Calculated properties

1. Ca4ThB10C10 (space group P4/m): r²SCAN V/N 10.7 A^3/atom
2. monoclinic lanthanum orthophosphate: r²SCAN V/N 12.9 A^3/atom [measured: volume = 12.79 Å³/atom (diffraction)]
3. trigonal Ni-Cu-Ag compound Ni₁₄Cu₁₀Ag₃ (space group P3̄m1): r²SCAN V/N 11.7 A^3/atom
4. cubic sodium copper manganese oxide (NaCu₃Mn₄O₁₂) (space group Im3̄): r²SCAN V/N 9.1 A^3/atom
5. orthorhombic ruthenium silicide (Ru₃Si) (space group Pnma): r²SCAN V/N 13.4 A^3/atom
6. monoclinic LiY₂SbO₆ (space group P2₁/c): r²SCAN V/N 11.8 A^3/atom
7. Ni5BeGa2B2 (space group P4/mbm): r²SCAN V/N 9.8 A^3/atom
8. orthorhombic manganese aluminum boride (Mn₄AlB₅) (space group Pmmm): r²SCAN V/N 8.7 A^3/atom